Simulation summary

crystal & space group & system & functional & remark & result & experimental value \\
\hline
rock-salt MnN & Fm$\bar{3}$m, cubic & neutral missing N atom (VN) & DFT-r2SCAN & - & change in net magnetic moment per vacancy 0.04 μB & - \\
Ba$_{6}$Ta$_{5}$O$_{18}$ & R$\bar{3}$m, rhombohedral & - & DFT-r2SCAN & - & G-modulus 69 GPa; tensile modulus 178 GPa & - \\
dolomite CaMg(CO3)2 & R-3 & - & DFT-r2SCAN & - & magnetization M 0.00 μ_B/atom & - \\
Ba$_{6}$Sr$_{21}$O$_{26}$ & I4mm, tetragonal & - & DFT-r2SCAN & - & crystal density 5.18 g/cc; energy relative to the most stable decomposition products 45 meV/atom; cohesive energy of the solid 5.17 eV per atom & - \\
BaReSbO$_{7}$ & R$\bar{3}$, rhombohedral & - & DFT-r2SCAN & - & crystal density 5.94 g/cc; energy relative to the most stable decomposition products 42 meV/atom; cohesive energy of the solid 5.31 eV per atom & - \\
Lu$_{3}$Th$_{7}$Pt$_{7}$Au$_{3}$Pb$_{7}$Sn$_{3}$ & R3m, rhombohedral & - & r2SCAN+rVV10 & - & E$_{form}$ -0.96 eV per atom & - \\
CdZn$_{3}$S$_{4}$ & I$\bar{4}$2m, tetragonal & - & r2SCAN+rVV10 & - & mean atomic volume 20.6 Å³ per atom & - \\
MnO & P42/mnm & - & DFT-r2SCAN & - & magnetization M 0.00 μ_B/atom & - \\
AlGe$_{8}$ & C2/m, monoclinic & - & DFT-r2SCAN & - & energy relative to the most stable decomposition products 32 meV/atom; electronic density of states at the Fermi level N(E$_{F}$) 0.03 per eV per atom & - \\
Sc8Mg4Hf4As15Te & P4mm & - & DFT-r2SCAN & - & crystal density 6.05 g/cc; energy relative to the most stable decomposition products 54 meV/atom; cohesive energy of the solid 4.67 eV per atom; electronic density of states at the Fermi level N(E$_{F}$) 0.14 per eV per atom & - \\
Mg$_{2}$Zr$_{6}$N$_{9}$ & C2/m, monoclinic & - & DFT-r2SCAN & - & G-modulus 132 GPa; tensile modulus 326 GPa & - \\
half-Heusler YAuSn & - & (100) slab & DFT-r2SCAN & - & γ$_{surf}$ 1.20 J/m² & - \\
NiAs-type MgSe & - & - & DFT-HSE06 & - & calculated E$_{gap}$ 3.36 eV & MgSe (zinc blende, F-43m): band gap = 4.05 eV (300 K) \\
LiGaAl$_{2}$O$_{2}$N$_{2}$ & P$\bar{4}$m2, tetragonal & - & DFT-HSE06 & - & calculated E$_{gap}$ 4.78 eV & - \\
β-AgI & P63mc & - & r2SCAN+rVV10 & - & crystal density 5.63 g/cc; energy relative to the most stable decomposition products 22 meV/atom; cohesive energy of the solid 2.56 eV per atom & density = 5.69 g/cm³ (iodyrite, hexagonal, specific gravity); AgI (phase not stated): cohesive energy = 108.5 kcal/mol (298 K) \\
Cs2S2 & Immm & - & DFT-r2SCAN & - & crystal density 3.18 g/cc; energy relative to the most stable decomposition products -53 meV/atom; cohesive energy of the solid 2.95 eV per atom & density = 3.83 g/cm³ \\
K3Sc3Te2Se4 & P-3m1 & - & DFT-r2SCAN & - & optical dielectric constant calculated with r2SCAN 6.48 & - \\
TmTaC$_{2}$ & Pnma, orthorhombic & - & DFT-r2SCAN & 4f moments left out & magnetization M 0.00 μ_B/atom & - \\
Cs8PbSn3Te12 & C2 & - & HSE06+D3 & - & E$_{form}$ -0.81 eV per atom & - \\
BaTaO$_{3}$ & Pm$\bar{3}$m, cubic & (111) slab & r2SCAN+rVV10 & - & γ$_{surf}$ 1.74 J/m² & - \\
AgCuSiS$_{3}$ & Cc, monoclinic & - & DFT-HSE06 & - & E$_{form}$ -0.51 eV per atom & - \\
BeSnAs2 & Pna21 & - & the study of doping limits (r2SCAN, against HSE06's band edges) & - & E$_{pin}$(p-type) − E$_{VBM}$ -0.57 eV; E$_{C}$ − E$_{F}$ at the n-type doping limit 0.01 eV & - \\
KMn$_{2}$(PO$_{4}$)$_{3}$ & R$\bar{3}$c, rhombohedral & - & r2SCAN+U & - & maximum atomic magnetic moment μ$_{max}$ 2.55 μB; μ_0M_s 0.00 T; ferromagnetic stabilization energy relative to the lowest competing magnetic order -11 meV per magnetic atom & - \\
Ge$_{2}$TeS & P2$_{1}$/c, monoclinic & - & r2SCAN+rVV10 & - & K$_{0}$ 26 GPa & - \\
Li$_{3}$NbSe$_{4}$ & Pna2$_{1}$, orthorhombic & - & DFT-HSE06 & - & calculated E$_{gap}$ 2.64 eV & - \\
SnGe2Si & I-42d & - & DFT-HSE06 & - & calculated E$_{g}$^dir 1.03 eV; calculated SOC-corrected band gap 0.85 eV & - \\
NiSc$_{2}$RuTe$_{2}$ & I$\bar{4}$2d, tetragonal & - & r2SCAN+rVV10 & - & magnetization M 0.00 μ_B/atom & - \\
KBiS2 & Fd-3m & - & r2SCAN+rVV10 & - & mean atomic volume 26.5 Å³ per atom & KBiS2 (R-3m): volume = 27.18 Å³/atom (293 K, diffraction) \\
BaCa$_{9}$Ir$_{20}$ & P$\bar{3}$m1, trigonal & - & r2SCAN, harmonic & - & lowest zone-center optical phonon frequency from r2SCAN (imaginary modes shown as negative) 16 cm^-1; highest Γ-point phonon frequency without LO-TO splitting (r2SCAN) 254 cm^-1; minimum r2SCAN phonon frequency at cell-doubling zone-boundary points (negative if imaginary) 8 cm^-1; phonon ω$_{min}$ (r2SCAN, negative if imaginary, else 0) 0 cm^-1; maximum phonon frequency (r2SCAN) 256 cm^-1; ⟨ω$_{ph}$⟩ (r2SCAN) 144 cm^-1 & - \\
TiV5W3Ag & P4/nmm & - & DFT-r2SCAN & - & calculated E$_{gap}$ 0.00 eV & - \\
Na2BaCuGaSi3 & Pmn21 & - & DFT-r2SCAN & - & K$_{0}$ 35 GPa & - \\
Sc$_{2}$Zr$_{2}$GeS$_{8}$ & P2$_{1}$/c, monoclinic & - & DFT-r2SCAN & - & crystal elongation from the Wulff construction 1.76; equilibrium morphology flatness 1.03; proportion of the equilibrium particle surface occupied by the dominant facet type 39 %; Wulff-shape surface energy Σγ_hkl A$_{hkl}$/ΣA_hkl 0.44 J/m²; E$_{f}$ of a 5 nm nanoparticle -1.576 eV per atom; equilibrium crystal shape (ECS) sphericity Ψ 0.89 & - \\